With vdW-DF-C09, we obtain for orthorhombic NiAsS (space group Immm, No. 71) a DOS near EF (about ±0.2 eV) of 0.406 states/eV per atom.
Calculations on orthorhombic BiIn₇Au₄ (space group Amm2, No. 38) (+2.4% equibiaxial strain in (100), other strain components zero) with DFT (PBEsol) yield a DOS near EF (about ±0.4 eV) of 0.375 states/eV per atom.
With DFT (PBE), we obtain for stannite-type SnNiCu₂S₄ an atomic volume of 19.4 Å³/atom.
With rigid-ion Morse (force field), we obtain for monoclinic ordered Sn₀.₇₅Si₀.₂₅O₂ (space group C2/m, No. 12) ((001) biaxial strain, ε = -0.5%) an atomic volume of 10.9 Å³/atom.
Calculations on hexagonal Pt₂SrPbO₆ (space group P6̄m2, No. 187) with DFT (PBEsol) (remark: doubtful) yield a hole effective mass (harmonic mean over directions) of 2.052 m₀.
With PET-OMat-S (machine-learned potential), we obtain for trigonal HgAgClBr (space group P3m1, No. 156) a Voigt–Reuss–Hill shear modulus of 1.40 GPa, a Hill-averaged Young's modulus of 4.10 GPa, an elastic stiffness constant C11 of 18.51 GPa, an elastic stiffness constant C12 of 16.70 GPa, an elastic stiffness constant C13 of 21.19 GPa and an elastic stiffness constant C33 of 40.26 GPa.
With PBE0, we obtain for hexagonal TiGeC₂ (space group P6₃mc, No. 186) ((0001) biaxial strain, ε = +1.6%) a calculated Eg (direct) of 2.961 eV.
With PBE+D3(BJ), we obtain for cubic BiI (space group Pm3̄m, No. 221) (remark: doubtful) a DOS near EF (about ±0.2 eV) of 0.782 states/eV per atom.
Calculations on Sr2ZrHfO6 (space group P4/mcc) with DFT (PBEsol) yield an energy per atom referenced to the I4/m atomic arrangement of 0.407 meV/atom.
Calculations on rhombohedral Sc₂O₃ (space group R3̄c, No. 167) with rigid-ion Morse (force field) yield an atomic volume of 11.7 Å³/atom. Experimentally, Sc2O3 (Ia-3) has a volume of 11.96 Å³/atom (diffraction).
Calculations on hexagonal CrNb₂N₃ (space group P6̄m2, No. 187) with revTPSS yield a calculated band gap of 0.00 eV.
With PBE+D3(BJ), we obtain for orthorhombic Ga₂AlN₃ (space group Imm2, No. 44) (+1.5% equibiaxial strain in (001), other strain components zero) a calculated Eg (direct) of 2.272 eV. In experiments on Ga2AlN3 (alloy, P63mc), the band gap is 4.09 eV (film, photoluminescence peak).
With vdW-DF-cx, we obtain for tetragonal PdPt₆Li (space group P4/mmm, No. 123) (uniaxial [001] strain of -3%, laterally clamped) a DOS near EF (about ±0.2 eV) of 1.010 states/eV per atom.
Calculations on WMoS2Te2 (space group Cm) (+1.5% biaxial strain in the (100) plane, other dimensions held) with r2SCAN+D3(BJ) yield an average distance from each atom to its closest neighbor of 2.510 Å, a min. W–1NN distance of 2.391 Å and a distance from W to its farthest first-shell neighbor of 2.392 Å.
Calculations on monoclinic ordered VTa₀.₅Nb₀.₅O₄ (space group C2/m, No. 12) ([100] axis strained uniaxially by -1.5%) with DFT (PBE) yield an atomic volume of 11.2 Å³/atom.
Calculations on rhombohedral ScSbSe₂Te (space group R3m, No. 160) with PBE+D3(BJ) yield a hole effective mass (harmonic mean over directions) of 0.778 m₀, a Voigt–Reuss–Hill shear modulus of 22.35 GPa, a Hill-averaged Young's modulus of 55.95 GPa, an elastic stiffness constant C11 of 82.71 GPa and an elastic stiffness constant C12 of 26.91 GPa.